First-principles data

When SrCaTi2O6 (I4mm) is calculated with DFT-r2SCAN, the electron effective mass m* is 0.64 m_e.
We ran DFT-PBEsol on HgZn3S2Se2 (P3m1) and found that its incompressibility is 66 GPa.
We ran DFT-PBE on ZrSi4CGe4 (Imm2) and found that its mean atomic volume is 20.4 Å³/atom.
We ran DFT-r2SCAN on GST225 (Cm) (+3.6% biaxial strain parallel to (100), zero out-of-plane strain) and found that its E(ε) − E(0) is 19.36 meV per atom and its mean biaxial stress (tension positive) is 2.385 GPa.
When A7 elemental antimony (-1% biaxial strain parallel to (0001)) is calculated with PBE+D3, the mean atomic volume is 31.1 Å³/atom. When unstrained Sb (R-3m) is measured, the volume is 30.14 Å³/atom (diffraction).
When PdCoPt3Ni3 (Pmm2) is calculated with DFT-PBE, the mean atomic volume is 13.4 Å³/atom.
We ran DFT-PBE on an ultrathin sheet of indium(II) telluride (keeping the InSe lattice) and found that its softest optical mode frequency at q = 0 (negative if unstable) is 29.62 cm⁻¹.
We ran DFT (LDA) on PbCuO2 (P4mm) and found that its DOS at E_F is 0.217 states/eV per atom, its average band velocity magnitude at E_F is 5.635 10⁵ m/s, its G_VRH is 29.99 GPa, its aggregate Young's modulus Y (VRH) is 77.55 GPa, its elastic modulus C11 is 196.8 GPa and its elastic modulus C12 is 117.4 GPa.
When Mn2SeTe (P2/m) (+3% [001] uniaxial strain, lateral dimensions fixed) is calculated with rSCAN, the net magnetic moment μ is 0.00 μ_B/atom.
We ran revPBE on GaPb3 (Fm-3m) and found that its calculated band gap is 0.00 eV.
We ran LDA+SOC on platinum and found that its electronic DOS in a window of about ±0.2 eV centered on the Fermi energy is 1.586 states/eV per atom and its average band velocity magnitude at E_F is 4.049 10⁵ m/s.
When tetrataenite (NiFe) (+3% biaxial strain parallel to (110), zero out-of-plane strain) is calculated with DFT (LDA), the net magnetic moment μ is 1.51 μ_B/atom. In experiments on unstrained Fe0.5Ni0.5 (alloy, Fm-3m), the saturation moment per atom is 1.65 μB (magnetisation).
We ran optB88-vdW on SnCdSeTe (R3m) (on the lattice of SnGeSeTe) and found that its electronic DOS in a window of about ±0.2 eV centered on the Fermi energy is 0.134 states/eV per atom.
We ran revPBE on wolframite-type MgWO4 (P2/c) and found that its calculated band gap is 3.16 eV. When it is measured, the band gap is 4.06 eV (wolframite, direct, optical absorption).
When CuInSn2P4 (I-4) is calculated with DFT-PBE (remark: doubtful), the G_VRH is 35.67 GPa, the aggregate Young's modulus Y (VRH) is 89.82 GPa, the elastic modulus C11 is 93.18 GPa, the elastic modulus C12 is 46.96 GPa, the elastic modulus C13 is 46.14 GPa and the elastic modulus C33 is 93.97 GPa.
We ran AM05 on Mg3ZnO4 (R-3m) and found that its relative energy E_rel (reference: R3m structure) is -61.66 meV per atom.
When pyrite-type HAlO2 (+2.4% [001] uniaxial strain, lateral dimensions fixed) is calculated with HSE06@PBE, the calculated band gap is 7.06 eV.
When Fe3AlGe (Pm-3m) is calculated with DFT-PBEsol, the volumetric mass density is 5.686 g cm⁻³, the ⟨d_NN⟩ is 2.313 angstrom, the unit cell dimension a is 4.273 angstrom and the ⟨d⟩ from the Ge site to its 6 NNs is 2.136 angstrom.
We ran PET-OMAD-S (machine-learned potential) on Ti3Ta2Al11 (P4mm) (ε_[100] = +2.4%, uniaxial) and found that its E(ε) − E(0) is 3.802 meV per atom and its axial stress under uniaxial loading (tensile positive) is 3.211 GPa.
When PbTi2SiO8 (P3m1) is calculated with DFT-PBEsol, the mean atomic volume is 24.2 Å³/atom.
When LiMg2Ga (Fm-3m) is calculated with DFT-PBE, the unit cell dimension a is 6.665 angstrom, the volumetric mass density is 2.810 g cm⁻³ and the ⟨d_NN⟩ is 2.886 angstrom. When it is measured, a = 6.569 Å (diffraction).
When Li2GaAlGe2 (F-43m) is calculated with PET-OMat-S (machine-learned potential), the incompressibility is 61 GPa.
When orthorhombic yttrium nickelate is calculated with DFT-r2SCAN, the net magnetic moment μ is 0.20 μ_B/atom.
We ran PET-MAD-S 1.6 (machine-learned potential) on Ag4CuAl5 (P-6m2) (ε_[0001] = -0.75%, uniaxial) and found that its E(ε) − E(0) is 0.338 meV per atom and its axial stress under uniaxial loading (tensile positive) is -0.857 GPa.
When HfRu2IrO8 (C2/m) is calculated with PET-OMat-S (machine-learned potential), the incompressibility is 231 GPa.
We ran MACE-MPA-0 (machine-learned potential) on C15 HfNi2 and found that its mean atomic volume is 13.9 Å³/atom. Experiment gives it a volume of 13.72 Å³/atom (diffraction).
When Sc2H3P3O9 (P63/m) (+3.6% biaxial strain parallel to (0001)) is calculated with DFT-PBE (remark: without LO-TO splitting), the maximum zone-center phonon frequency (no LO-TO splitting) is 2416 cm⁻¹.
When CoNiTe2 (P-3m1) (ε_[0001] = +1%, uniaxial) is calculated with WC, the electronic DOS in a window of about ±0.2 eV centered on the Fermi energy is 0.800 states/eV per atom and the average band velocity magnitude at E_F is 3.301 10⁵ m/s.
When Pb8S3Se5 (Pm) (-1.6% biaxial strain in the (001) plane) is calculated with rev-vdW-DF2, the E(ε) − E(0) is 6.952 meV per atom and the mean biaxial stress (tension positive) is -2.501 GPa.
When CsCl-type BeNi is calculated with DFT-r2SCAN, the electronic DOS in a window of about ±0.2 eV centered on the Fermi energy is 0.452 states/eV per atom and the average band velocity magnitude at E_F is 4.510 10⁵ m/s.
We ran PBE+D3(BJ) on WSTe (Cm) (-0.8% uniaxial strain along [100]) and found that its maximum first-shell bond length around sulfur is 2.441 angstrom and its mean strain normal to the load axis is 0.074 %.
When HfTi2NiSi4 (Pm) is calculated with DFT-PBEsol, the mean atomic volume is 14.8 Å³/atom.